Computed values

r²SCAN predicts that a (100) slab of tetragonal ZrCuSiAs [P4/nmm] (3.6 Å thick) has a calculated energy gap of 0.00 eV.
RPBE+D3 gives a sheet of Sb4SeTe5 [P2/m] (1 layer) a calculated energy gap of 0.68 eV.
PBEsol predicts that a (112̄0) slab of rhombohedral CoAg [R3̄m] (8.0 Å thick) has a calculated energy gap of 0.00 eV.
HSE06 predicts that orthorhombic CaZnO₂ [Cmmm] has a calculated energy gap of 3.32 eV.
HSE06@PBE predicts that a sheet of SnGePI [Pmn21] (2 layers) (remark: doubtful: the k-points may have missed a band edge, or a crossing of bands) has a calculated energy gap of 1.41 eV.
PBEsol gives the (101) surface of TlGaTe2 [I4/mcm] (5.3 Å film) a calculated energy gap of 0.70 eV. As measured, bulk TlGaTe2 (I4/mcm) has a band gap of 1.2 eV (indirect).
rVV10 gives a 2D slab of monoclinic TaWMoS₆ [Cm] (2 monolayers) a calculated energy gap of 0.00 eV.
HSE06@PBE gives a (110) slab of orthorhombic LiSi₂N₃ [Cmc2₁] (13.8 Å thick) a calculated energy gap of 5.04 eV. In the lab, bulk LiSi2N3 (Cmc21) shows an optical gap of 6.4 eV (the energy of exciton creation, at an unstated temperature, by diffuse reflectance).